First-principles data

crystal & space group & experiment & theory & remark & result \\
\hline
SrO & #160 & SrO (Fm-3m): volume 17.19 Å³/atom (298 K, diffraction) & r²SCAN & - & volume 20.1 Å³/atom \\
NaMg$_{2}$PCl$_{2}$ & #164 & - & r2SCAN+rVV10 & - & volume 23.1 Å³/atom \\
TaNb$_{3}$O$_{5}$ & #119 & - & r²SCAN & - & density 8.11 g/cm³; energy above competing phases 61 meV/atom; cohesive energy 6.98 eV/atom; states at Fermi level 0.23 per eV per atom \\
LaBO3 & R-3c & - & r²SCAN & - & formation energy -3.28 eV/atom \\
LaPtBe & #62 & - & a learned potential, on a structure that the potential relaxed and DFT didn't & - & volume by a learned potential, on a structure that it relaxed and DFT didn't 19.97 Å³ per atom; formation energy by a learned potential, on a structure that it relaxed and DFT didn't -0.691 eV per atom; energy above rivals by a learned potential, on a structure that it relaxed and DFT didn't 107 meV per atom \\
GdAu$_{2}$ & #70 & - & r²SCAN & - & largest atomic moment 7.12 μB; magnetisation 1.31 T; size of the spin polarisation at Fermi level 14 %; lead of parallel spins over the best other order 11 meV per magnetic atom \\
Na$_{2}$PdC$_{2}$ & #71 & - & r²SCAN & - & density 3.16 g/cm³; energy above competing phases 87 meV/atom; cohesive energy 4.26 eV/atom \\
Na$_{2}$Au$_{3}$Pb & #166 & - & r²SCAN & - & formation energy -0.28 eV/atom \\
KSrP & P63/mmc & - & LAK & - & formation energy -0.84 eV/atom \\
Na2C2O4(CO3) & P-1 & - & GGA-PBEsol & - & formation energy -1.53 eV/atom \\
Cs$_{2}$AlH$_{3}$ & #63 & - & r²SCAN & - & formation energy -0.25 eV/atom \\
TiOF$_{2}$ & #152 & - & GGA-PBE & - & volume 14.3 Å³/atom \\
NiFe$_{2}$O$_{2}$F$_{4}$ & #12 & - & GGA-PBE & - & largest atomic moment 3.47 μB; magnetisation 0.00 T; lead of parallel spins over the best other order -159 meV per magnetic atom \\
LiOH·H$_{2}$O & #36 & - & HSE & - & calculated band gap 6.76 eV \\
Ca$_{4}$UO$_{5}$ & #166 & - & r2SCAN+U & the magnetic order is undecided & magnetic moment 0.35 μB/atom \\
NaZnP & #194 & - & HSE & - & calculated band gap 1.86 eV \\